Calculated properties

When CGeSi14 (P-42m) is calculated with PET-OMAD-S (machine-learned potential) (remark: without LO-TO splitting), the maximum zone-center phonon frequency (no LO-TO splitting) is 618 cm⁻¹.
In experiments on unstrained RhSb3 (Im-3), the volume is 24.59 Å³/atom (diffraction). When RhSb3 (Im-3) (+2.4% biaxial strain in the (001) plane) is calculated with DFT (LDA), the mean atomic volume is 25.2 Å3/atom.
When Ge2SbScTe5 (P3m1) (+2.4% biaxial strain in the (0001) plane) is calculated with rVV10, the elastic strain energy is 7.678 meV per atom and the ⟨σ_∥⟩ (tension positive) is 1.756 GPa.
When Na2SbNbO6 (P4/mmm) is calculated with HSEsol, the theoretical bandgap energy is 2.40 eV.
Measurements on InGaZnO4 (phase not stated) find a band gap of 3.4 eV. When InGaZnO4 (R3m) is calculated with DFT-PBE, the theoretical bandgap energy is 1.32 eV.
Experimentally, BN (P63mc) has a Knoop hardness of 34 GPa (wurtzite (w-BN)), a longitudinal speed of sound of 16000 m/s, or 16 km/s (wurtzite, orientational average, inelastic X-ray scattering) and a transverse speed of sound of 11450 m/s (wurtzite, orientational average, inelastic X-ray scattering). Experimentally, BN (cubic, F-43m) has a Poisson's ratio of 0.121 (298 K, isotropic aggregate average from single-crystal elastic constants). When w-boron nitride is calculated with DFT-PBEsol, the single-crystal elastic constant C33 is 1048 GPa, the single-crystal elastic constant C44 is 333.1 GPa, the ν_VRH is 0.122, the Vickers hardness predicted by an empirical model is 58.78 GPa, the isotropic aggregate V_P is 16.07 km/s and the transverse wave speed c_T in a polycrystalline solid is 10.54 km/s.
We ran PBE+D3(BJ) on ordered Hf0.5Zr0.5S1.5Se0.5 (P3m1) and found that its mean atomic volume is 22.3 Å3/atom.
We ran PBE+U on shandite Co3InSnS2 (sheared by +2.25% between the [11-20] and [0001] axes) (remark: doubtful: the gap is so narrow that the bands may be crossed or inverted) and found that its theoretical bandgap energy is 0.09 eV.